Simulation summary

crystal	space group	case	functional	remark	result	expt.
Ba₂NiPt	R3m, No. 160	(11-20) slab, 4.3 Å film	DFT (PBEsol)	-	work function 2.74 eV	-
Mn₃Nb₂Ta	P4/mmm, No. 123	neutral Mn vacancy (V_Mn) (next to 4 Nb and 4 Ta), 24-atom cell	hybrid DFT (HSE06)	-	density of states within about 0.4 eV of the Fermi level 0.276 states/eV per atom	-
Mg₂SiZn	Amm2, No. 38	(010) slab, 9.7 Å film	DFT (PBEsol)	doubtful	density of states within about 0.2 eV of the Fermi level 0.314 states/eV per atom	-
Ru2Co8In5Ga	I4/mmm	-	DFT (PBEsol)	-	net moment 0.49 μB per atom	-
BiSb5S2Te7	P1	Ge substituting for Sb (site 2 of 5), 1 in 10	rev-vdW-DF2	-	substitution energy 0.19 eV	-
Au₈Hf₂Zn	Immm, No. 71	-	DFT (r2SCAN)	-	calculated band gap 0.00 eV	-
Au₈CuGe₂	C2/m, No. 12	neutral Cu self-interstitial (Cuᵢ), 33-atom cell, from the pure elements	hybrid DFT (HSE06)	doubtful: it includes the strain energy of another functional's geometry	defect formation energy 0.05 eV	-
Hf₃Mg₅	P4/mmm, No. 123	(110) slab, 6.6 Å film	DFT (r2SCAN)	-	surface energy 1.28 J/m²	-
MnS₂ (manganese disulfide)	P-3m1, No. 164	-	rVV10	-	volume 18.0 Å³ per atom	MnS2 (Pa-3): volume 18.76 Å³/atom (diffraction)
NaH2I	P21/m	-	r2SCAN+D3(BJ)	-	lattice constant a 4.424 Å; lattice constant b 4.451 Å; lattice constant c 9.370 Å; β of the conventional cell 91.54 °	-
Ti3AlN2	P63/mmc	Bi substituting for Ti (6-fold site), 1 in 24	r2SCAN+rVV10	-	substitution energy 10.41 eV	-
La3AlGa3	Imm2	-	DFT (PBEsol)	-	density of states within about 0.4 eV of the Fermi level 0.924 states/eV per atom; shear modulus (Hill average) 24.30 GPa; Young's modulus (Hill average) 63.61 GPa; highest zone-centre vibration of the computed cell 325.5 cm⁻¹; energy of mixing from La3Ga4 and La3Al4 in the Immm structure -12.29 meV/atom; Poisson's ratio (Hill average) 0.309	-
SrCrNiP2	F222	-	PBEsol+DMFT	-	largest lasting moment of a d shell in the paramagnet 0.752 μB; largest instantaneous moment of a d shell 2.111 μB; mass enhancement of the quasiparticles 1.567	-
BiCa₂Pd₃	R-3m, No. 166	-	HSE12s	-	density of states within about 0.4 eV of the Fermi level 0.384 states/eV per atom	-
Hf₃N₈Zr₅	R-3m, No. 166	C at the N position (C_N) (next to 3 Hf and 3 Zr), 1 in 16	DFT (r2SCAN)	-	substitution energy 1.23 eV	-
Hg3SeTe2	Imm2	(010) surface, 13.6 Å film	PET-OMAD-S (machine-learned potential)	-	surface energy 0.14 J/m²	-